Benchmark for MnTe6O13 (R-3)

Volume. Calculations give 14.81 Å³/atom with r2SCAN+U. Measurements give 14.57 Å³/atom (298 K, diffraction).